Formula & Symmetry & Case & Functional & Remark & Result & measured \\
\hline
RbLiCuP & P21/m & - & DFT-PBEsol & - & hole mass (harmonic mean over directions) 0.272 m_e & - \\
arsenic trioxide (As$_2$O$_3$) & R3m & -2% axial strain in the [1-100] direction & SCAN+rVV10 & - & hole mass (harmonic mean over directions) 1.035 m_e; energy relative to the unstrained cell 2.965 meV/atom; uniaxial stress, positive in tension -2.564 GPa & - \\
Li$_2$K$_2$SeTe & P4mm & - & DFT-PBEsol & doubtful: two programs disagree under PBEsol & hole mass (harmonic mean over directions) 0.863 m_e & - \\
CdSiP2 & I-42d & -0.8% uniaxial strain along [110] & WC & - & hole mass (harmonic mean over directions) 0.272 m_e & unstrained CdSiP2 (chalcopyrite, I-42d): hole mass = 0.7 m_e \\
Sn$_3$CdMg$_2$O$_6$ & Cm & +4.5% shear deformation between [100] and [010] & rev-vdW-DF2 & doubtful & hole mass (harmonic mean over directions) 0.857 m_e & - \\
InAlS2 & Cm & - & DFT-r2SCAN & - & hole mass (harmonic mean over directions) 0.365 m_e; shear modulus (Hill average) 15.58 GPa; Young's modulus (Hill average) 38.00 GPa; Poisson's ratio (Hill average) 0.219; longitudinal speed of sound in a polycrystal 3.548 km/s & - \\
LaBaNO & R3m & - & DFT-PBEsol & - & hole mass (harmonic mean over directions) 1.068 m_e & - \\
Te2SeSO8 & Cm, monoclinic & -1.6% uniaxial strain along [100] & mBEEF & - & hole mass (harmonic mean over directions) 3.359 m_e & - \\
titanium dioxide(B) & - & +4.5% shear deformation between [001] and [010] & DFT-r2SCAN & doubtful & hole mass (harmonic mean over directions) 3.767 m_e & unstrained TiO2 (anatase, I41/amd): hole mass = 0.8 m_e \\
Tl2GeSe3 & P-1 & - & DFT-PBEsol & - & hole mass (harmonic mean over directions) 0.546 m_e & - \\
GaSnO3 & P-31m & - & vdW-DF3-opt1 & - & hole mass (harmonic mean over directions) 0.780 m_e & - \\
Cd4SSe2Te & R3m & - & AK13 & - & hole mass (harmonic mean over directions) 0.468 m_e & - \\
C$_4$H$_{10}$Br$_2$CuN$_{10}$ & P-1 & at 2 GPa & rVV10 & doubtful & hole mass (harmonic mean over directions) 4.457 m_e & - \\
C$_6$H$_2$F$_4$O$_2$ & P2$_1$/c & +1% equibiaxial strain in (010) & DFT (LDA) & doubtful & hole mass (harmonic mean over directions) 7.790 m_e & - \\
Al$_3$ScP$_4$S$_{12}$Se$_4$ & P1 & - & rVV10 & - & hole mass (harmonic mean over directions) 1.623 m_e & - \\
Zr$_2$SrBaO$_6$ & Amm2 & - & mBJ & doubtful: the result may have an error that comes from the set-up or the analysis & hole mass (harmonic mean over directions) 1.585 m_e & - \\
C$_{28}$H$_{26}$Si$_2$ & P-1 & - & TASK & doubtful & hole mass (harmonic mean over directions) 5.774 m_e & - \\
PdSrO$_3$ & P6$_3$/mmc & - & DFT-PBEsol & - & hole mass (harmonic mean over directions) 2.033 m_e & - \\
K2MnS2 & Ibam & +1.5% uniaxial strain along [100] & DFT-r2SCAN & - & hole mass (harmonic mean over directions) 1.140 m_e; largest spin moment on one atom 4.344 μB; energy relative to the unstrained cell 0.384 meV/atom; uniaxial stress, positive in tension 0.332 GPa & unstrained K2MnS2 (orthorhombic K2MnS2 type, Ibam): ordered moment = 2.279 μB (single crystal, for Mn, 4 K, single-crystal neutron diffraction) \\
Mg4ZnS5 & R3m & - & DFT-r2SCAN & - & hole mass (harmonic mean over directions) 0.678 m_e & - \\
C$_{14}$H$_{10}$Br$_2$ & P2$_1$/c & at 1.5 GPa & rVV10 & - & hole mass (harmonic mean over directions) 4.182 m_e & - \\
Y$_2$SrTe$_4$ & P2/m & - & WC & - & hole mass (harmonic mean over directions) 0.290 m_e & - \\
carbon diselenide (CSe$_2$) & P4$_2$/mnm & - & vdW-DF-cx & doubtful & hole mass (harmonic mean over directions) 0.979 m_e & - \\
Sn$_3$TiS$_7$Se & R3m & uniaxially strained by +2% along [0001], zero transverse strain & DFT-r2SCAN & doubtful & hole mass (harmonic mean over directions) 1.463 m_e & - \\
C$_{10}$H$_{20}$MgO$_{12}$ & P-1 & at 1 GPa & optB88-vdW & doubtful & hole mass (harmonic mean over directions) 4.107 m_e & - \\
C$_6$Al$_2$Cl$_{10}$N$_2$Se$_4$ & P-1 & - & r2SCAN+D3(BJ) & doubtful & hole mass (harmonic mean over directions) 4.496 m_e & - \\
silver metasilicate (Ag$_2$SiO$_3$) & P2$_1$2$_1$2$_1$ & +0.75% equibiaxial strain in (001) & DFT-r2SCAN & - & hole mass (harmonic mean over directions) 2.041 m_e; energy relative to the unstrained cell 0.256 meV/atom; mean in-plane stress, positive in tension 0.481 GPa & - \\
orthorhombic mercuric oxide & - & - & r2SCAN+D4 & doubtful & hole mass (harmonic mean over directions) 1.251 m_e & - \\
Ga$_3$InP$_3$As & R3m & - & DFT-PBEsol & - & hole mass (harmonic mean over directions) 0.152 m_e & - \\
chloroform (CHCl$_3$) & P6$_3$ & at 8 GPa & HSE06+D3 & doubtful & hole mass (harmonic mean over directions) 2.380 m_e & - \\
rhombohedral Al4C3 & R-3m & - & rMGGAC & - & hole mass (harmonic mean over directions) 0.778 m_e & - \\
niobium pentoxide (Nb$_2$O$_5$) & Pbam & - & GLLB-SC & doubtful & hole mass (harmonic mean over directions) 4.947 m_e & - \\